Calculated properties

With rev-vdW-DF2, we obtain for hexagonal TeSb2 (P-3m1) (at 1 GPa) a volume of 31.2 Å³/atom.

Calculations on C7H7NO2S4 (P2_1/c) with HSE06+D3 yield a volume of 12.2 Å³/atom. In experiments on C7H7NO2S4 (P21/c), the volume is 11.97 Å³/atom (100 K, diffraction).

With r2SCAN+rVV10, we obtain for triclinic disilver dimolybdate (-2% biaxial strain in the (100) plane) a mean electron mass of 2.23 m_e.

Calculations on cubic Laves phase PuRu2 with PBEsol+SOC yield a net moment of 1.19 μB/atom.

Calculations on BaCuBiS3 (P21/m) with GW (G0W0@r2SCAN) yield a theoretical smallest direct gap of 1.511 eV.

Calculations on C4Cl3CoO4Ge (R3) (at 1.5 GPa) with DD-RSH-CAM yield a theoretical band gap of 6.86 eV.

Calculations on Sn5Ge3O8 (I4mm) with mBJ yield a theoretical smallest direct gap of 0.832 eV.

Calculations on HgLi2AcBi2 (P-3m1) with DFT-PBEsol yield an energy of formation of -0.60 eV/atom.